{"compound": "Ba2Co3IrAs4", "space_group": "C222, #21", "method": "PET-OMat-S (machine-learned potential)", "θD from the mean sound velocity [K]": 255.5, "expt.": "BaCo1.5Ir0.5As2 (alloy, I4/mmm): Debye temperature = 297 K (calorimetric, T^3 term of relaxation heat capacity)"}
{"compound": "LiSr2AgO4", "space_group": "P4/mmm, #123", "method": "AM05", "θD from the mean sound velocity [K]": 438.1}
{"compound": "CaZnGeSe4", "space_group": "I-4, #82", "method": "DFT-PBEsol", "θD from the mean sound velocity [K]": 139.8}
{"compound": "ordered Mg0.5Hg0.5S0.75Te0.25", "space_group": "Cmmm, #65", "method": "DFT-r2SCAN", "θD from the mean sound velocity [K]": 255.9}
{"compound": "SrPbSb2O4Cl2", "space_group": "Amm2, #38", "method": "DFT-PBEsol", "θD from the mean sound velocity [K]": 266.6}
{"compound": "CrC4", "space_group": "P4/mnc, #128", "method": "PET-OMat-S (machine-learned potential)", "θD from the mean sound velocity [K]": 545.4}
{"compound": "LuScCu2O2Te2", "space_group": "P4mm, #99", "method": "DFT-PBEsol", "θD from the mean sound velocity [K]": 275.8}
{"compound": "CsAlTe2", "space_group": "I4/mcm, #140", "method": "SG4", "θD from the mean sound velocity [K]": 146.6}
{"compound": "NaBiTe2", "space_group": "R3m", "method": "DFT-PBEsol", "θD from the mean sound velocity [K]": 149.8}
{"compound": "Sr2AuSb", "space_group": "Amm2", "method": "PET-OMat-S (machine-learned potential)", "θD from the mean sound velocity [K]": 173.8}
{"compound": "BaPH", "space_group": "R3m, #160", "method": "DFT-PBEsol", "θD from the mean sound velocity [K]": 255.4}
{"compound": "YSc2In2N5", "space_group": "R-3m, #166", "method": "DFT-PBEsol", "θD from the mean sound velocity [K]": 582.8}
{"compound": "ordered Cd0.2Hg0.2Zn0.6Te", "space_group": "R3m, #160", "method": "DFT-PBEsol", "θD from the mean sound velocity [K]": 184.7}
{"compound": "ordered ZrIn0.5Al0.5", "space_group": "P4/mmm, #123", "method": "DFT-PBEsol", "θD from the mean sound velocity [K]": 352.3}
{"compound": "Nb2VAu", "space_group": "P4/mmm, #123", "method": "DFT-PBEsol", "θD from the mean sound velocity [K]": 252.4}
{"compound": "AuRhTe2", "space_group": "R-3m, #166", "method": "DFT-PBEsol", "θD from the mean sound velocity [K]": 164.2}